DFT results

Hf2Ti2Al3 in P6/mmm, -1.5% uniaxial strain along [1-100] | r2SCAN | atomic volume 17.4 Å³ per atom
Fe2S3N in C2/m, #12, C2/m order with 50% unlike pairs | r2SCAN | atomic volume 11.9 Å³ per atom
kesterite-type Cu2ZnSnS4, +0.8% biaxial strain in the (110) plane | HSE06 | atomic volume 20.4 Å³ per atom; vs measured: unstrained Cu2ZnSnS4 (I-4): volume 20.02 Å³/atom (293 K, diffraction)
Pb4CdS3Se2 in I4mm, #107 | PET-OMat-S (machine-learned potential) | atomic volume 27.1 Å³ per atom